1. O<sub>2</sub>Sn (C2/m): MACE-MPA-0 (machine-learned potential) shear modulus (Hill average) 54.67 GPa, Young's modulus (Hill average) 143.5 GPa, Poisson's ratio (Hill average) 0.312, longitudinal speed of sound in a polycrystal 5.640 km/s, transverse speed of sound in a polycrystal 2.949 km/s, elastic Debye temperature 414.9 K; vs experimental value: O2Sn (P42/mnm): shear modulus 98 GPa (polycrystal, ultrasonic), Young's modulus 262 GPa (single crystal, Voigt-Reuss-Hill average of ultrasonic elastic constants), Poisson's ratio 0.29 (single crystal, Voigt-Reuss-Hill average of ultrasonic elastic constants), Debye temperature 570 K; O2Sn (rutile, P42/mnm): longitudinal speed of sound 7.02 km/s, transverse speed of sound 3.84 km/s
2. Au<sub>5</sub>MgP (P4/mmm): PET-OMat-S (machine-learned potential) shear modulus (Hill average) 15.87 GPa, Young's modulus (Hill average) 45.40 GPa, elastic constant C11 136.0 GPa, elastic constant C12 91.58 GPa, elastic constant C13 97.15 GPa, elastic constant C33 129.0 GPa